- Hf2TiSnS8 (space group Cm), +3% biaxial strain in the (100) plane: PBE+D3(BJ) (remark: doubtful: the gap is so narrow that the bands may be inverted) average electron effective mass 0.58 m_e
- antifluorite Mg2Sn (space group Fm-3m): WC average DOS within approximately ±0.2 eV of the Fermi level 0.084 states/eV per atom
- HfMoSe₂Te₂, ultrathin sheet: DFT (PBE) net magnetic moment μ 0.05 μB/atom
- hexagonal sodium antimonide (space group P6₃/mmc): DFT (PBE) stiffness matrix element C33 46.39 GPa, stiffness matrix element C44 8.11 GPa, Poisson's ratio νH in the Hill approximation 0.244, polycrystalline longitudinal sound velocity 3.666 km s⁻¹, transverse sound velocity vt of the polycrystalline aggregate 2.132 km s⁻¹, Debye temperature ΘD from the average sound velocity 227.3 K
- hexagonal boron nitride (space group P6̄m2), [11̄00]–[0001] shear strain: +0.75%: GW (G0W0 from PBEsol) calculated direct gap Eg,dir 6.109 eV; vs measured: BN (hexagonal (layered), P63/mmc): smallest direct gap 6.42 eV (film, 300 K, photocurrent excitation spectroscopy)
- orthorhombic N₄NbZr₃ (space group Cmmm): DFT (PBE) crystallographic density Dx 7.449 g/cm³, average nearest-neighbor distance ⟨dNN⟩ 2.271 angstrom, lattice parameter along the a axis 6.430 angstrom, cell parameter along the b axis 9.093 angstrom, cell length c 3.223 angstrom, average of the 6 shortest interatomic distances from the Nb site 2.269 angstrom
- tetragonal C₅Nb₂V₃ (space group I4/mmm): revPBE average DOS within approximately ±0.2 eV of the Fermi level 0.544 states/eV per atom
- GeSi5N8 (space group Pm), -2.4% biaxial strain in the (100) plane: PET-MAD-S 1.6 (machine-learned potential) ΔE vs. the undeformed cell 17.98 meV atom⁻¹, average in-plane normal stress (+ tensile, − compressive) -11.62 GPa
- tetragonal Cu₂NiO₃ (space group P4₂/mmc), +2.4% [110] uniaxial strain: DFT (PBE) lattice parameter along the a axis 2.915 angstrom, cell length c 15.43 angstrom, crystallographic density Dx 5.928 g/cm³, average nearest-neighbor distance ⟨dNN⟩ 1.931 angstrom, shortest Ni nearest-neighbour distance 1.903 angstrom, distance from Ni to its farthest first-shell neighbor 1.903 angstrom
- tetragonal ZnZr₂ (space group I4/mmm): DFT-LDA E_f -0.16 eV/atom
- rhombohedral MnO₆RuV₂ (space group R3): PET-OMat-S (machine-learned potential) G_Hill 52.73 GPa, Young's modulus (Voigt–Reuss–Hill average) 142.9 GPa, stiffness matrix element C11 224.0 GPa, stiffness matrix element C12 139.8 GPa, stiffness matrix element C13 131.0 GPa, stiffness matrix element C33 223.9 GPa
- tetragonal ordered InAs₀.₅Sb₀.₅ (space group P4̄m2): LDA (VWN) calculated band gap Eg 0.00 eV; vs measured: InAs0.5Sb0.5 (alloy, zinc blende, F-43m): band gap 0.11 eV (film, 5 K, magneto-infrared transmission)
- monoclinic AlAsGa₃P₃ (space group Cm), +1.5% [010] uniaxial strain: DFT (PBEsol) hole effective mass mh* harmonically averaged over directions 0.197 m_e, ΔE vs. the undeformed cell 1.720 meV atom⁻¹, uniaxial stress (+ tensile, − compressive) 1.869 GPa
- cubic potassium calcium chloride (space group Pm3̄m): LAK E_f -2.57 eV/atom; vs measured: KCaCl3 (orthorhombic, Pnma): formation enthalpy -1244.3 kJ/mol, or -2.5793 eV/atom (298 K)
- Cu6CSe (space group P-6m2), at 12 GPa: DFT (PBEsol) volume 11.4 Å³/atom
- cuprite cuprous oxide: LDA+U volume 12.3 Å³/atom; vs measured: volume 12.97 Å³/atom (diffraction)